DFT results

When tetragonal TaAsO₅ (No. 129) is calculated with HSE06, the mean atomic volume is 12.8 A^3/atom.
When hexagonal CuZnBa (No. 187) (at the lattice parameters of BaAuCu) is calculated with LDA (VWN), the calculated E_gap is 0.00 eV.
When monoclinic MoWSiGe₃ (No. 8) is calculated with SCAN (remark: doubtful: it includes the strain energy of another functional's geometry), the formation energy per atom is -0.12 eV per atom.
We ran r2SCAN on rhombohedral GaCdPSe (No. 160) and found that its conduction-band effective mass is 0.09 m₀.
We ran GAM on cubic AlCuRu₂ (No. 225) and found that its lowest optical phonon frequency at Γ (imaginary shown as negative) is 171.3 cm^-1.
When unstrained SnTe (Fm-3m) is measured, the volume is 31.11 Å³/atom (diffraction). When rocksalt SnTe (No. 225) ((111) plane strained biaxially by +2%) is calculated with PBEsol, the mean atomic volume is 31.4 A^3/atom.
When orthorhombic CdSrBaAs₂ (No. 36) ((001) plane strained biaxially by -3%) is calculated with HSE06, the calculated E_gap is 1.17 eV.
When rhombohedral Hg₄BeS₄Se (No. 160) is calculated with r2SCAN+D4, the calculated E_gap is 0.00 eV.
When monoclinic Fe₃Mn₂ (No. 12) is calculated with HSE06, the calculated E_gap is 0.00 eV.
When SrMgAg2In2 (C2/m) is calculated with AM05, the electronic DOS in a window of about ±0.4 eV centered on the Fermi energy is 0.419 states/eV per atom.
When monoclinic Cu₄SiGeS₄Te₂ (No. 8) is calculated with PBE0-1/3, the calculated E_gap is 2.38 eV.
We ran HSE06 on monoclinic SnAu₄Sb (No. 12) and found that its calculated E_gap is 0.00 eV.
We ran PBEsol on tetragonal B₅N₂P₂As (No. 119) (-3% uniaxial strain parallel to [001]) and found that its E_strained − E_unstrained is 10.44 meV/atom and its σ (uniaxial, tension positive) is -11.37 GPa.
Experiment gives HgSe (F-43m) a volume of 28.07 Å³/atom (diffraction). When zincblende HgSe (No. 216) is calculated with PET-OMat-S (machine-learned potential), the mean atomic volume is 30.8 A^3/atom.
When cubic Sn₂Au (No. 225) is calculated with rSCAN (remark: doubtful), the average vF is 10.11 10⁵ m/s.
When hexagonal Al₅Ag₃ (No. 187) is calculated with r2SCAN (remark: doubtful), the electronic DOS in a window of about ±0.2 eV centered on the Fermi energy is 0.318 states/eV per atom.
We ran TASK on monoclinic PbThLi₂Se₄ (No. 10) and found that its directionally averaged hole effective mass (harmonic mean) is 0.715 m₀.
We ran PBEsol on hexagonal Sc₂N (No. 186) (+3.6% (112̄0) biaxial strain, out-of-plane dimension fixed) (remark: without LO-TO splitting) and found that its highest-frequency Γ mode without LO–TO splitting is 453 cm^-1.
We ran SOGGA11-X on YAgO2 (P63/mmc) (at 4 GPa) and found that its calculated E_gap is 6.00 eV.
We ran SevenNet-0+D3(BJ) (machine-learned potential) on CsNaAg2Te2 (P-3m1) (remark: without LO-TO splitting) and found that its highest-frequency Γ mode without LO–TO splitting is 144 cm^-1.
We ran r2SCAN on hexagonal Al₂CuAgO₄ (No. 187) and found that its mean atomic volume is 10.5 A^3/atom.
We ran PBEsol on monoclinic MgSrBaB₂S₆ (No. 8) and found that its lowest optical phonon frequency at Γ (imaginary shown as negative) is -52.04 cm^-1, its one-third of the trace of the high-frequency dielectric tensor is 5.369 and its polarization-averaged long-wavelength refractive index is 2.317.
When tetragonal In₄GeBi₂S (No. 121) is calculated with PBEsol (remark: without LO-TO splitting), the highest-frequency Γ mode without LO–TO splitting is 201 cm^-1.
When Ba2MgSeO6 (Fm-3m) is calculated with LDA, the lowest optical phonon frequency at Γ (imaginary shown as negative) is 142.1 cm^-1.